MnRu6Al (#123), on the lattice of MnNi6Al | revPBE | theoretical electronic band gap 0.0 eV
HgO (P3221), +1.5% uniaxial strain along [1-100] | HSE06@PBE | theoretical electronic band gap 2.2 eV [experimental value: unstrained HgO (Pnma): band gap 2.2 eV (at an unstated temperature)]
sarcopside-type Ni3P2O8 (P21/c), at 3 GPa | PBEsol | theoretical electronic band gap 0.8 eV [experimental value: Ni3P2O8 (P21/c) at ambient pressure: band gap 4.74 eV (powder, diffuse reflectance)]
WRuSi (#189) | PBEsol | theoretical electronic band gap 0.0 eV
MgZnO2 (P3m1) | HSE03 | theoretical electronic band gap 3.1 eV [experimental value: Mg0.5Zn0.5O (alloy): band gap 4.5 eV (film)]
KMgHBr2 (Pmmm) | HSE06@PBE | theoretical electronic band gap 5.2 eV
β-GaSe (P63/mmc), +2.4% biaxial strain in the (0001) plane | r²SCAN+D3(BJ) | theoretical electronic band gap 0.9 eV [experimental value: unstrained GaSe (P63/mmc): band gap 2.0 eV]
Ru4GeSi3 (#146), -2.4% uniaxial strain along [0001] | HSE06@PBE (remark: doubtful: the step to a band edge, which was taken from another method's bands, may not hold here) | theoretical electronic band gap 0.3 eV
InAlO3 (#155) | PBE0 | theoretical electronic band gap 4.7 eV
YAlO3 (Cm) | r2SCAN | theoretical electronic band gap 4.0 eV
In2GaN3 (#9) | revPBE | theoretical electronic band gap 0.2 eV
KAlF4 (#119), +4.5% shear strain between [100] and [001] | PBEsol | theoretical electronic band gap 6.4 eV